First-principles data

formula; symmetry; system; theory; volume per atom [Å³/atom]; expt.
strontium ruthenium niobium oxide (Sr2RuNbO6); P4/mmm; +2% uniaxial strain parallel to [001]; PBEsol; 13; -
PbSb2O6; R3; -; PBE; 16; PbSb2O6 (P-31m): volume 14.49 Å³/atom (diffraction)